Simulation summary

Sc3C2Sb in P63/mmc, neutral Sc-on-Sb antisite, 36-atom cell by r²SCAN => electronic DOS in a window of about ±0.4 eV centered on the Fermi energy 0.486 states/eV per atom
iron(II) fluoride (FeF₂) in C2/m, (100) face, slab thickness = 7.7 Å by GGA-PBEsol (remark: not the ground state) => surface energy per unit area 0.40 J m-2
Cu₂Nb₈O₂₁ in C2/m by HSE => lattice constant a 10.54 Å, unit-cell parameter b 6.416 Å, unit-cell parameter c 10.16 Å, β (conventional cell) 100.2 °; vs experiment: a = 10.533, b = 6.431, c = 10.173 Å (single crystal, 223 K, single-crystal X-ray diffraction, on the paper's own axes)
ordered InP₀.₅As₀.₅ in Pmn2₁, (100) face, slab thickness = 10.6 Å by HISS (remark: doubtful: it includes the strain energy of another functional's geometry) => surface energy per unit area 0.68 J m-2
Ti₂SiAs₃ in P4̄m2, Ta_Ti center, on 1 of 8 sublattice sites by rSCAN (remark: doubtful: it includes the strain energy of another functional's geometry) => substitution energy 0.62 eV
VW₄Si₃ in I4/mcm, (101) face, slab thickness = 6.4 Å by r²SCAN => electronic DOS in a window of about ±0.2 eV centered on the Fermi energy 0.713 states/eV per atom
AuGa in Pnma, (100) face, slab thickness = 12.1 Å by GGA-PBEsol => vacuum work function 4.58 eV
In7GaP6Sb2 in Cm, neutral P vacancy (site 4 of 4), 32-atom cell by HSE => calculated max. energy gap near E_F 0.597 eV, calculated E_gap (HOMO-LUMO) 0.000 eV
alpha-cristobalite beryllium fluoride, (001) face, slab thickness = 8.3 Å by TPSS => calculated band gap 7.37 eV
MnNiSTe in R3m, 2D sheet, 2 ML by LDA => electronic DOS in a window of about ±0.2 eV centered on the Fermi energy 0.587 states/eV per atom, degree of spin polarisation around E_F 39.13 %, maximum local spin moment 3.452 μB
CaMg₆Y₂ in P3̄1m, neutral Mgᵢ center, pure-element reservoirs, 54-atom supercell by HSE (remark: doubtful: it includes the strain energy of another functional's geometry) => formation enthalpy 0.52 eV
Ta₇Mo in R3̄m, neutral V_Ta center (next to 3 Mo and 11 Ta), Mo-rich environment, 32 atoms per supercell by r²SCAN => formation enthalpy 4.02 eV
FeSi2 in Cmce, Li substituting for Si (site 1 of 2), 1 in 16 by PBEsol+SOC (remark: doubtful: the moment doesn't fit the electron count, so bands are partly filled on this k-mesh) => calculated max. energy gap near E_F 0.293 eV, calculated E_gap (HOMO-LUMO) 0.000 eV; vs experiment: undoped FeSi2 (β, Cmce): band gap 0.86 eV (77 K, indirect, optical measurements)
Po₃Se in Im3̄m by HSE (remark: doubtful) => mixing enthalpy (reference states: Po and Se, both in space group Pm3̄m) 23.03 meV atom⁻¹
Au2InAlTe4 in I-42m by GGA-PBEsol => bulk modulus B_0 53 GPa
IrB3 in P-6m2, (11-20) surface, 5.8 Å film by HSE (remark: doubtful: it includes the strain energy of another functional's geometry) => surface energy per unit area 1.99 J m-2
3R-MoS2 in R3m, Rh substituting for Mo, 7.69% Rh by r2SCAN+D3(BJ) => lattice constant a 3.186 Å, unit-cell parameter c 18.34 Å, average nearest-neighbor distance at the 6-coordinate dopant site 2.391 Å, relative change in volume per atom 0.371 %
ZrSn₃S₇Se in P1, As_S center (site 3 of 7), on 1 of 14 sublattice sites by DD-RSH-CAM => calculated max. energy gap near E_F 0.412 eV, calculated E_gap (HOMO-LUMO) 0.412 eV, total spin magnetic moment of the cell 1 μB, maximum local spin moment 0.456 μB
Ti2NbCo3 in Imma, (001) surface, 5.9 Å film by HSE => vacuum work function 4.11 eV
Ta₃Mo₃S₅NSe₆, 2D sheet, intermediate defect pair by SevenNet-l3i5 (machine-learned potential) (remark: doubtful: the cells may differ in a second way, such as a distortion that only some of them made, so their differences needn't come from the stated change) => pair binding energy (negative = bound) -0.531 eV
Cr₂Pd₃Pt₅ in Pm by LDA (remark: not the ground state; doubtful) => volume 13.9 Å³/atom
MnPt2Zn8 in Immm by HSE (remark: not the ground state) => electronic DOS in a window of about ±0.4 eV centered on the Fermi energy 0.248 states/eV per atom, degree of spin polarisation around E_F -4.55 %, maximum local spin moment 4.134 μB
TiVMoCo in P4mm, (110) face, slab thickness = 10.6 Å by optB86b-vdW => electronic DOS in a window of about ±0.2 eV centered on the Fermi energy 1.124 states/eV per atom
Y₂VO₅ in C2/c by AM05+U => maximum local spin moment 0.951 μB